First-principles data

In the lab, PdS2 (Pbca) shows a = 5.46, b = 5.541, c = 7.531 Å (powder, on the paper's own axes).
Task: estimate the r²SCAN+D3 result for orthorhombic PdS2 (space group Pbca, #61).
Answer: a-axis length 5.474 Å, lattice constant b 5.556 Å and unit-cell parameter c 7.510 Å

As measured, CaTaO2N (perovskite, Pnma) has an optical gap of 2.4 eV (powder, 298 K, diffuse reflectance onset).
Task: estimate the PBE result for CaTaO2N (space group Pmc2_1, #26).
Answer: calculated band gap Eg 1.74 eV